Simulation summary

compound; space group; case; experimental value; method; remark; result
PoAlGaS4; I-4; -; -; optB88-vdW; -; volume per atom 23.9 A^3/atom
KLaO2; P63/mmc, No. 194; -; -; WC; -; calculated minimum direct band gap 3.845 eV
Rb2CaI3Cl; Immm, No. 71; -; -; HSE06; -; calculated energy gap 4.88 eV
LuInB2O6; R-3, No. 148; -; -; LDA; -; "v_t (polycrystal) 3.365 km/s; Debye temperature from elastic constants 512.0 K"
CdZn2SSe2; Imm2, No. 44; -; -; r2SCAN; -; volume per atom 23.5 A^3/atom
Sc4NiIr3; I4/mmm, No. 139; -; -; vdW-DF; doubtful: it includes the strain energy of another functional's geometry; ΔE_f -1.00 eV per atom
PtGeSi; Imm2, No. 44; -; -; PBEsol; without LO-TO splitting; highest optical phonon frequency at Γ 275 cm⁻¹
TaRhPb; F-43m, No. 216; lattice parameters set to TaRhSn values; -; HSE06; -; calculated energy gap 1.59 eV
Hf2PtS4Se2; P3m1, No. 156; -; -; DD-PBE0; -; calculated energy gap 1.03 eV
Na2TlPS4; I-42m, No. 121; -; -; PET-OMat-S (machine-learned potential); -; volume per atom 25.8 A^3/atom
InGaAl4Sb6; P3m1, No. 156; -; -; r2SCAN; -; "min. optical phonon freq. at Γ (imag. as negative) 28.45 cm⁻¹; mean κ_lat (T = 300 K) 18.88 W/m-K; lattice thermal conductivity κ_⊥ (normal to c) at room temperature 22.90 W/m-K; isotopically pure lattice thermal conductivity κ_pure at room temperature, averaged over x, y and z 19.24 W/m-K"
Rb4AgH5; R-3m, No. 166; -; -; r2SCAN; -; electron effective mass 0.52 m₀
GaAl2P2N; Imm2; -; -; LAK; -; electron effective mass 0.29 m₀
ordered Rb0.5Cs0.25K0.25AgTe; C2/m, No. 12; -; -; HSE06; -; min. optical phonon freq. at Γ (imag. as negative) 30.64 cm⁻¹
TiIr; Cmcm, No. 63; -; -; HSE06; -; compression modulus 254 GPa
Mg2CdZnO4; P-4m2; +0.5% uniaxial strain along [001]; -; r2SCAN+D3(BJ)-ATM; -; calculated minimum direct band gap 1.840 eV
MgY2In; Fm-3m, No. 225; lattice parameters set to MgSc2In values; -; HSE06; -; "DOS within ~0.2 eV of E_F 0.418 states/eV per atom; Fermi-surface average of v_F 4.124 10⁵ m/s"
SrGaN; P4/nmm, No. 129; -; -; PBEsol; -; volume per atom 18.2 A^3/atom
Sc4HfCu; P4/mmm, No. 123; lattice parameters set to Sc4HfAg values; -; r2SCAN+rVV10; -; DOS within ~0.2 eV of E_F 1.097 states/eV per atom
ZrWNb2; Fm-3m; -; -; PBEsol; -; Debye temperature from elastic constants 250.3 K
C16 Zr2Ni; -; +2.25% strain applied along the [110] axis; unstrained Zr2Ni (I4/mcm): volume = 18.47 Å³/atom (diffraction); PET-OMat-S (machine-learned potential); -; volume per atom 18.5 A^3/atom
ZrAs2O6F2; P-3m1, No. 164; 2 GPa; -; evGW@r2SCAN; -; calculated minimum direct band gap 7.672 eV
AgY2AsTe2; I-4m2, No. 119; -; -; HSE06; -; calculated energy gap 1.43 eV
LaFClI; R3m, No. 160; +1.5% equibiaxial strain in (0001); -; HSE06+D3; -; calculated energy gap 4.34 eV